Computed values

B3 BeTe (-1% uniaxial strain along [111]) was studied in PW91, where its calculated minimum vertical band gap equals 3.544 eV. Measurements on unstrained BeTe (F-43m) find a smallest direct gap of 4.1 eV (298 K). villiaumite (NaF) was studied in revPBE, where its calculated minimum vertical band gap equals 6.142 eV. Experimentally, NaF (Fm-3m) has a band gap of 11.5 eV (approximate value). Within DFT (PBEsol), SrZn2N2 (P-3m1, No. 164) is found to have a calculated minimum vertical band gap of 0.569 eV. In the lab, it shows a band gap of 1.6 eV (powder). Within HSE06+D3(BJ), B1 LiCl is found to have a calculated minimum vertical band gap of 7.998 eV. In experiments on LiCl (Fm-3m), the band gap is 9.33 eV. vacancy-ordered double perovskite Cs2SnCl6 (+1% biaxial strain in the (001) plane, other dimensions held) was studied in DFT (PBEsol), where its calculated minimum vertical band gap equals 2.634 eV. In experiments on unstrained Cs2SnCl6 (vacancy-ordered double perovskite, Fm-3m), the band gap is 3.9 eV. TlBiTe2 (R-3m, No. 166) was studied in PBE0@PBE, where its calculated minimum vertical band gap equals 0.924 eV. GaAlAs2 (P3m1) (+3.6% uniaxial strain along [0001], other dimensions held) was studied in PBE0, where its calculated minimum vertical band gap equals 1.969 eV. Within DFT (PBE), cooperite (PtS) (-3% biaxial strain in the (001) plane) is found to have a calculated minimum vertical band gap of 0.266 eV. Experimentally, unstrained PtS (P42/mmc) has a band gap of 1.4 eV (powder, diffuse reflectance).